Simulation summary

Crystal, Symmetry, measured, Method, V/N [Å^3/atom]
orthorhombic CuTaS3, Pnma, volume = 19.80 Å³/atom (diffraction), r2SCAN, 19.9